First-principles data

[HSE06] ZrNi4Ag [F-43m], +2.4% biaxial strain in the (001) plane: density of states within about 0.2 eV of the Fermi level = 0.404 states/eV per atom
[HSE06] In3Ga3Sb2As4 [Cm]: calculated band gap = 0.32 eV
[LDA] cobalt antimony sulfide (CoSbS) [P2_13]: calculated band gap = 0.56 eV [measured: CoSbS (pararammelsbergite type, Pbca): band gap = 0.5 eV (thermal gap, from data above 600 K, resistivity vs temperature)]
[r2SCAN] MgRh2O6 [P-31m]: bulk modulus = 134 GPa
[HISS] ferroelectric LiNbO3 [R3c], +3.6% shear strain between [0001] and [1-100]: calculated smallest direct gap = 5.766 eV [measured: unstrained LiNbO3 (R3c): smallest direct gap = 4.12 eV (optical absorption)]
[r2SCAN] gamma-nickel orthosilicate, +1.6% biaxial strain in the (110) plane: magnetic moment = 0.57 μB/atom
[HSE06] CuGaSe2 [P3m1]: volume = 22.4 Å³/atom [measured: CuGaSe2 (I-42d): volume = 21.76 Å³/atom (293 K, diffraction)]
[PBEsol] Ti4AuInN2 [P-6m2]: bulk modulus = 170 GPa